Calculated properties

InAsS₃ (C2/m), same cell size and shape as InSbS₃ / r²SCAN+D3(BJ) / average distance from each atom to its closest neighbor 2.465 Å / mean As-site bond distance (CN = 5) 2.590 Å
InAlTe₂ (Cc) / PBEsol / formation energy per atom -0.29 eV per atom
LaPdSi (P-6m2), under uniaxial strain of +2.4% in the [1-100] direction / AM05 / volume 21.7 Å3/atom
alpha-GeTe (R3m), (10-10) plane strained biaxially by -2.4%, remaining dimensions unchanged / LDA / calculated minimum direct band gap 0.640 eV
alpha-PbO2-type GeO₂, (001) plane strained biaxially by +1.5%, remaining dimensions unchanged / PBEsol / calculated band-gap energy 1.55 eV [expt.: unstrained GeO2 (rutile, P42/mnm): band gap = 4.68 eV (10 K, optical absorption)]
B2NP (P3m1), +2% biaxial strain in the (10-10) plane / r²SCAN / wavenumber of the lowest-lying optical phonon at the Brillouin zone centre (negative if imaginary) 292.4 cm-1
InGaAl₄P₂As₄ (Cm), ε_biax = +3% in the (100) plane / PET-MAD-S 1.6+D3(BJ) (machine-learned potential) / volume 23.6 Å3/atom
Fe₃Si (Fm-3m) / HISS (remark: doubtful) / wavenumber of the lowest-lying optical phonon at the Brillouin zone centre (negative if imaginary) 228.2 cm-1
Ga₄As₂BiP (I-4), ε_biax = -0.8% in the (110) plane / PBEsol / elastic strain energy 1.250 meV per atom / average in-plane stress (tensile positive) -1.073 GPa
YBr₂Cl (P1) / rVV10 / bulk modulus B0 13 GPa
TlNaCdSnS₄ (I-4) / HSE06 / calculated band-gap energy 2.97 eV
WAl (P-1), same cell size and shape as WPt / HSE06 / mean density of states in a window of roughly ±0.4 eV centred on EF 0.387 states/eV per atom
Ba₄AsCl₅ (Immm) / r²SCAN / maximum zone-centre vibrational frequency of the computational cell 186.2 cm-1
BaLuO6Cl (P312) / PBEsol / volume 14.5 Å3/atom
BiO₂ (C2/c), under uniaxial strain of +3% in the [001] direction / r²SCAN+D4 / total (electronic + ionic) dielectric constant 25.8
Rb₂NaCaF₆ (Fm-3m), pressure: 6 GPa / HISS (remark: without LO-TO splitting) / highest-frequency Γ mode without LO–TO splitting 486 cm-1